First-principles data

| compound | symmetry | case | experiment | functional | remark | result |
|---|---|---|---|---|---|---|
| Ta<sub>2</sub>NbSi<sub>6</sub> | C222, #21 | +2% biaxial strain in the (001) plane, other dimensions held | - | r2SCAN meta-GGA | - | density of states within about 0.2 eV of the Fermi level 0.309 states/eV per atom; energy relative to the unstrained cell 15.22 meV/atom; mean in-plane stress, positive in tension 8.136 GPa |
| Ga<sub>4</sub>BAs<sub>5</sub> | R3m, #160 | - | - | PET-OMAD-S (machine-learned potential) | - | volume 20.8 Å³/atom |
| ZnGeN<sub>2</sub> | R-3m, #166 | - | ZnGeN2 (Pna21): band gap 3.2 eV (powder, diffuse reflectance at room temperature) | HSE06@PBE | - | calculated band gap 1.81 eV |
| SnPb<sub>3</sub>O<sub>4</sub> | I4mm, #107 | - | - | DFT-LDA | - | calculated band gap 0.88 eV |
| Hf2Co21B6 | Fm-3m | - | a = 10.574 Å (Cr23C6 type (tau)) | GGA-PBE | - | density 9.332 g/cm³; mean distance to the nearest neighbour 2.132 Å; lattice constant a 10.57 Å; mean distance from the Hf site to its 4 nearest neighbours 2.485 Å |
| rock-salt NaF | - | - | highest zone-centre phonon 250.5 cm⁻¹ | GGA-PBEsol | without LO-TO splitting | top optical phonon 245 cm-1 |
| Ni<sub>2</sub>Si | Pnma, #62 | +2% uniaxial strain along [100] | - | r2SCAN meta-GGA | - | density of states within about 0.4 eV of the Fermi level 0.385 states/eV per atom |
| PbSi<sub>3</sub> | Fmm2, #42 | - | - | r2SCAN meta-GGA | doubtful | density of states within about 0.2 eV of the Fermi level 0.042 states/eV per atom |
| HfZrN<sub>2</sub>Cl<sub>2</sub> | - | nanosheet | - | DFT-LDA | - | calculated smallest direct gap 2.217 eV |
| GaRu3C | Pm-3m | on the lattice of ZrRu3C | - | GGA-PBE | - | mean distance to the nearest neighbour 2.213 Å; mean distance from the Ga site to its 12 nearest neighbours 2.891 Å |
| HfTi<sub>5</sub>O<sub>6</sub> | P-6, #174 | - | - | PET-OMat-S (machine-learned potential) | - | shear modulus (Hill average) 142.4 GPa; Young's modulus (Hill average) 349.9 GPa; elastic constant C11 375.2 GPa; elastic constant C12 111.6 GPa; elastic constant C13 137.7 GPa; elastic constant C33 412.8 GPa |
| Mg<sub>3</sub>ZnTe<sub>4</sub> | Cmmm, #65 | -1.5% uniaxial strain along [001] | - | r2SCAN meta-GGA | - | volume 25.7 Å³/atom |
| Sc<sub>4</sub>In<sub>3</sub>N<sub>7</sub> | R-3m, #166 | R-3m order with 43% unlike pairs | - | vdW-DF | - | energy relative to the R-3m order with 29% unlike pairs 7.122 meV/atom |
| Ga3AlN4 | Cm | +1% biaxial strain in the (001) plane | Ga3AlN4 (alloy, P63mc): band gap 3.95 eV (film, 106 nm, 300 K, spectroscopic ellipsometry) | GGA-PBE | - | calculated smallest direct gap 1.921 eV |
| AgCu<sub>3</sub>Ru<sub>2</sub>S<sub>6</sub> | C2/m, #12 | - | - | WC | - | calculated band gap 0.00 eV |
| SnSiO<sub>4</sub> | P6<sub>3</sub>, #173 | -3% biaxial strain in the (0001) plane | - | HSE06 hybrid DFT | - | calculated band gap 4.78 eV |